| crystal | symmetry | case | functional | remark | result | experiment |
|---|---|---|---|---|---|---|
| InGa2N2As | Imm2 | (100) surface, 3.4 Å film | PET-OMat-S (machine-learned potential) | - | surface energy per unit area 0.37 J/m² | - |
| Cs2TeCl4Br2(101) surface | I4/mmm | 12.2 Å thin film | HSE06 | - | calculated smallest valence-to-conduction band gap at the same k-point 3.304 eV | - |
| PtNi2Si3(11-20) surface | R3m | 5.6 Å thin film | MS0 | doubtful: it includes the strain energy of another functional's geometry | surface energy per unit area 1.67 J/m² | - |
| alpha-AgGaO2 | R-3m | - | revM11 | - | calculated band gap E_g 7.83 eV | band gap = 2.4 eV (α) |
| TaPd2 | Immm | substitutional Pb impurity at the Pd site, 1 out of 18 | r2SCAN | - | unit-cell parameter a 2.854 angstrom; lattice constant b 3.930 angstrom; c-axis lattice parameter 8.473 angstrom; average nearest-neighbor distance at the 12-coordinate dopant site 2.883 angstrom; per-atom volume change ΔV/V_0 1.968 % | - |
| MgZn3Cd2S4Se2 | P1 | - | r2SCAN | - | atomic volume 22.9 Å3/atom | - |
| Sc2IrNi2Pt | C2/m | - | PET-OMat-S (machine-learned potential) | - | bulk modulus B 167 GPa | - |
| MgHg2STeSe | Cm | - | PBEsol | - | mean nearest-neighbour (NN) distance of tellurium for a coordination number of 4 2.776 angstrom; mean nearest-neighbour (NN) distance of selenium for a coordination number of 4 2.644 angstrom | - |
| Pd2InSb | P-6m2 | Bi substituting for Sb, 1 in 8 | rMS-RPBEl | - | N(E) within ~0.4 eV of E_F 0.458 states/eV per atom | - |
| TaAu2 | Cmmm | - | BEEF-vdW | - | atomic volume 17.8 Å3/atom | - |
| La3NbO7 | Pnma | Eu substituting for La (6-fold site), 1 in 12 | RS-DDH | doubtful | calculated max. energy gap near E_F 3.732 eV | undoped La3NbO7 (phase not stated): band gap = 3.9 eV (powder) |
| TcCl3 | R-3m | - | PBE0-1/3 | doubtful: the cells may be in different spin or electronic states, so their differences needn't come from the stated change | calculated max. energy gap near E_F 2.394 eV; calculated energy gap between occupied and unoccupied states 2.394 eV | - |
| TaW3SSe7 | Cm | - | vdW-DF-cx | doubtful: the cell's symmetry or starting geometry may have kept it from a lower structure | N(E) within ~0.4 eV of E_F 0.279 states/eV per atom | - |
| TlAu3O6 | C2/m | Mn substituting for Au (site 2 of 2), 1 in 9 | r²SCAN+rVV10 | - | unit-cell parameter a 10.35 angstrom; lattice constant b 6.801 angstrom; c-axis lattice parameter 3.918 angstrom; average nearest-neighbor distance at the 4-coordinate dopant site 1.890 angstrom; per-atom volume change ΔV/V_0 -3.069 % | - |
| ordered Sn0.3125Ge0.6875 | P1 | - | PBEsol | - | N(E) within ~0.4 eV of E_F 0.113 states/eV per atom | - |
| LiMgN | F-43m | (110) surface, 3.5 Å film | HSE06 | - | calculated smallest valence-to-conduction band gap at the same k-point 2.028 eV | bulk LiMgN (alloy, Fm-3m): band gap = 3.3 eV |
| InSbS4 | P2/m | sheet, 1 layer | HSE06+BSE | - | lowest direct exciton binding energy 0.806 eV | - |
| SrPtGa3 | I4mm | Au substituting for Pt, 1 in 5 | SG4 | doubtful: it includes the strain energy of another functional's geometry | substitutional energy 0.61 eV | - |
| Ag2BiO3 | Pnn2 | - | LDA | doubtful: it includes the strain energy of another functional's geometry | ΔH_f -0.72 eV/atom | - |
| NaZr2AsTe2(11-20) surface | R-3m | 5.9 Å thin film | PET-OMat-S (machine-learned potential) | - | surface energy per unit area 0.75 J/m² | - |
| YMn2Ga2C | P4/mmm | neutral Mn vacancy, 24-atom cell | r²SCAN+rVV10 | - | N(E) within ~0.4 eV of E_F 0.472 states/eV per atom; spin polarization P close to the Fermi level 11.57 %; total spin moment per cell 17.25 μ_B; maximum site-projected spin moment 2.949 μ_B | - |
| Li2TaO3 | C2/m | - | WC | doubtful: it includes the strain energy of another functional's geometry | ΔH_f -2.40 eV/atom | - |
| ZrInAl2(100) surface | I-4m2 | 8.0 Å thin film | HSE06 | doubtful: it includes the strain energy of another functional's geometry | surface energy per unit area 1.61 J/m² | - |
| Pt5Cu4 | I4/mmm | (100) surface, 12.1 Å film | r²SCAN+SOC | - | work function φ 4.90 eV | - |